- BaIr2Ga9 (P6/mmm): r²SCAN V/N 19.2 Å³ per atom
- Mn4Y3CaO12 (Pm, monoclinic): r2SCAN+U V/N 11.1 Å³ per atom
- PaTl2LiTe4 (P2/m, monoclinic): r2SCAN+rVV10 V/N 32.9 Å³ per atom
- Zn17Lu2 (P6_3/mmc, hexagonal): r²SCAN V/N 15.2 Å³ per atom; vs measured: Zn17Lu2 (R-3m): volume 15.85 Å³/atom (diffraction)
- ZnMg14CaO16 (Pmmm, orthorhombic): r²SCAN V/N 9.7 Å³ per atom
- AuCu2Sr2 (C2/m, monoclinic): r²SCAN V/N 25.6 Å³ per atom
- Bi2RuZr3Sc3 (P-62m, hexagonal): r²SCAN V/N 23.1 Å³ per atom
- NaLiCa2Cl6 (R3): r2SCAN+rVV10 V/N 24.3 Å³ per atom
- SnCu2F8 (C2/m, monoclinic): r²SCAN V/N 12.4 Å³ per atom
- Na2Cr2NpS6 (C2/m): r²SCAN V/N 21.1 Å³ per atom
- CuRhZr (Imm2, orthorhombic): r²SCAN V/N 15.8 Å³ per atom
- ScO (Fm-3m, cubic): r²SCAN V/N 11.0 Å³ per atom
- InPd6As (P4/mmm, tetragonal): r²SCAN V/N 15.5 Å³ per atom
- C12H12N2O4 (Cc, monoclinic): r2SCAN+rVV10 V/N 9.1 Å³ per atom
- BaSr7Cu3Co5O24 (Cm): r2SCAN+U V/N 11.4 Å³ per atom
- Ru2NiSc3 (Cmmm, orthorhombic): r²SCAN V/N 16.0 Å³ per atom